DFT results

compound & symmetry & case & functional & remark & result & measured \\
\hline
rubidium sodium manganese oxide RbNaMn₂O₄ & Pmn2₁, #31 & - & a learned potential, which relaxed it where DFT didn't & - & volume, as a learned potential alone relaxes it 12.58 Å³ per atom; formation energy, as a learned potential alone relaxes it -1.953 eV per atom; energy above rivals, as a learned potential alone relaxes it 53 meV per atom & - \\
gadolinium tungsten carbide GdW₃C₄ & R3m, #160 & - & DFT (r2SCAN) & - & density 13.62 g/cm³; energy above competing phases 249 meV/atom; cohesive energy 7.30 eV/atom; states at Fermi level 0.37 per eV per atom & - \\
ordered BSe₀.₂S₀.₈ & P1̄, #2 & - & DFT (r2SCAN) & - & net moment 0.00 μB per atom & - \\
CsTlCd2Br6 & P1 & no spin & DFT (r2SCAN) & - & energy of formation -1.25 eV per atom & - \\
rubidium manganese palladium fluoride Rb₂MnPdF₆ & P4/mmm, #123 & - & r2SCAN+U & - & density 4.76 g/cm³; energy above competing phases 44 meV/atom & - \\
Fe2InCrS6 & C2/c & - & DFT (r2SCAN) & - & calculated least direct gap 0.59 eV & - \\
ordered In₁.₅Al₀.₅F₃ & Immm, #71 & - & DFT (r2SCAN) & - & net moment 0.00 μB per atom & - \\
CaB2O4 & Ama2 & - & DFT-PBE & - & calculated band gap 5.50 eV & - \\
Ta4C2PS2 & P63/mmc & - & r2SCAN+rVV10 & - & net moment 0.00 μB per atom & - \\
K2S2O7 & P1 & - & hybrid DFT (HSE06) & - & volume 17.2 Å³ per atom & K2S2O7 (C2/c): volume = 14.95 Å³/atom (diffraction) \\
neptunium technetium boride NpTcB₄ & Cmmm, #65 & - & DFT (r2SCAN) & the magnetic order is undecided & largest atomic moment 2.97 μB; magnetisation 0.00 T; size of the spin polarisation at Fermi level 0.0 %; lead of parallel spins over the best other order -1 meV per magnetic atom & - \\
Ag2FeSnS4 & Pm & - & r2SCAN+rVV10 & - & volume 22.0 Å³ per atom & Ag2FeSnS4 (I-42m): volume = 22.57 Å³/atom (diffraction) \\
O₂P & R3m, #160 & - & DFT-PBE & - & net moment 0.00 μB per atom & - \\
sodium manganese zirconium selenide Na₂MnZrSe₄ & I4̄, #82 & - & DFT (r2SCAN) & - & density 3.52 g/cm³; cohesive energy 3.91 eV/atom & - \\
intermetallic BaHgPb & P3m1, #156 & - & DFT (r2SCAN) & - & volume 35.6 Å³ per atom & - \\
gadolinium rhodium phosphide GdRhP & I4₁md, #109 & - & DFT (r2SCAN) & - & volume that each H atom adds 1.8 Å³ & - \\
Sr2CoH5 & P4/nmm & - & hybrid DFT (HSE06) & - & calculated least direct gap 1.24 eV & - \\
cadmium iron indium sulfide CdFeInS₄ & P3m1, #156 & - & DFT (r2SCAN) & - & energy of formation -0.63 eV per atom & - \\
CrMoO4 & C2/m & - & DFT-PBE & - & volume 10.5 Å³ per atom & - \\
intermetallic UPt₂ & Cmcm, #63 & - & DFT (r2SCAN) & - & energy of formation -0.92 eV per atom & - \\
B₂C₆LiY & P6̄m2, #187 & - & DFT (r2SCAN) & - & energy of formation -0.17 eV per atom & - \\
magnesium nickel gallium hydride Mg₃Ni₅Ga₂H₃ & P4/mmm, #123 & - & DFT (r2SCAN) & - & density 6.16 g/cm³; energy above competing phases 45 meV/atom; cohesive energy 3.44 eV/atom; states at Fermi level 0.29 per eV per atom & - \\
Nd₂O₆ & P6/m, #175 & - & hybrid DFT (HSE06) & 4f levels left out & calculated least direct gap 4.73 eV & - \\
cesium copper chloride CsCuCl₂ & I4/mcm, #140 & - & r2SCAN+rVV10 & - & volume 31.4 Å³ per atom & - \\